Crystal & Symmetry & Case & Functional & Remark & Result & measured \\
\hline
PtFeSi & P6$_3$/mmc, #194 & - & PBEsol+SOC & - & total magnetic moment per atom 0.78 Bohr magnetons per atom & - \\
Ru$_3$Mn$_8$Nb & P3m1, #156 & - & HSE & - & calculated bandgap energy 0.00 eV & - \\
Rb$_2$TeO$_2$F$_4$ & I4/m, #87 & - & SevenNet-0 (machine-learned potential) & - & volume 21.0 Å3/atom & - \\
NbTaN$_2$ & Imm2, #44 & - & GGA-PBEsol & - & a 2.887 angstrom; length of lattice vector b 2.888 angstrom; lattice parameter c 10.22 angstrom; ρ$_{calc}$ 11.76 g/cm^3; mean nearest-neighbour (NN) spacing 2.207 angstrom; smallest first-neighbour distance of nitrogen 2.201 angstrom & - \\
Sc$_6$AsN$_5$ & P31m, #157 & - & GGA-PBEsol & - & calculated minimum direct energy gap 1.738 eV & - \\
InRu$_2$Pa & Fm-3m, #225 & under biaxial strain of +1.6% in the (001) plane, other dimensions fixed & GGA-PBEsol & - & ΔE vs. the undeformed cell 10.94 meV per atom; average in-plane normal stress (+ tensile, − compressive) 5.966 GPa & - \\
Li2SnGeSe4 & I-42m & - & PET-OMat-S (machine-learned potential) & without LO-TO splitting & top zone-centre optical mode 354 cm^-1 & - \\
Co$_4$Ir$_2$MoTa & Amm2, #38 & - & HSE & doubtful: the cell isn't fully relaxed & calculated bandgap energy 0.00 eV & - \\
SnHg$_2$SiP$_4$ & I-4, #82 & at the lattice parameters of Hg$_2$GeSiP$_4$ & PBE0 & - & calculated bandgap energy 2.27 eV & - \\
MoVNb$_3$C$_5$ & Cm, #8 & - & HSE & - & electronic DOS in a window of about ±0.2 eV centered on the Fermi energy 0.324 states/eV per atom & - \\
C$_{38}$H$_{22}$ & P2$_1$/c, #14 & under 2 GPa pressure & MS1 & - & conduction-band effective mass 2.76 m_0 & - \\
CrMo$_6$Ta & C2/m, #12 & atomic ordering with Cmmm symmetry & HSE & - & calculated bandgap energy 0.00 eV & - \\
NbAgS$_3$ & P2$_1$/m, #11 & - & HSE06+D3(BJ) & doubtful: it includes the strain energy of another functional's geometry & formation enthalpy -0.78 eV/atom & - \\
Cd$_4$MgO$_5$ & I4/m, #87 & - & MACE-MPA-0 (machine-learned potential) & - & wavenumber of the lowest-lying optical phonon at the Brillouin zone centre (negative if imaginary) 81.34 cm^-1 & - \\
CrPd5Te & P4/mmm & - & MACE-MPA-0 (machine-learned potential) & - & K$_0$ 113 GPa & - \\
Mg$_3$Ba$_2$Sb$_2$O$_2$ & I4/mmm, #139 & at the lattice parameters of Ba$_2$Mn$_3$Sb$_2$O$_2$ & GGA-PBEsol & - & mean nearest-neighbour (NN) spacing 2.482 angstrom; Mg-site bond distance averaged over the first neighbor shell 2.646 angstrom & - \\
HgAgPS$_4$ & I-4, #82 & - & r2SCAN+rVV10 & - & formation enthalpy -0.31 eV/atom & - \\
TaVSiC$_3$ & P3m1, #156 & - & GGA-PBEsol & - & electronic DOS in a window of about ±0.2 eV centered on the Fermi energy 0.461 states/eV per atom & - \\
NiW$_5$ & Cmmm, #65 & - & r²SCAN & - & electronic DOS in a window of about ±0.2 eV centered on the Fermi energy 0.604 states/eV per atom & - \\
Pb$_2$ZnWO$_6$ (lead zinc tungstate) & Fm-3m, #225 & - & WC & doubtful: it includes the strain energy of another functional's geometry & formation enthalpy -1.63 eV/atom & - \\
γ-SeO2 & Pmc21 & - & r2SCAN+D3(BJ) & - & volume 14.0 Å3/atom & SeO2 (P42/mbc): volume = 14.75 Å³/atom (286 K, diffraction) \\
V$_4$Cu$_3$SrO$_{12}$ & C2/m, #12 & - & r²SCAN & - & total magnetic moment per atom 0.06 Bohr magnetons per atom & - \\
ZnCdSeTe & P4/nmm, #129 & - & GGA-PBEsol & - & volume 22.6 Å3/atom & - \\
SnFe$_7$ & I4/mmm, #139 & - & BEEF-vdW & - & volume 12.8 Å3/atom & - \\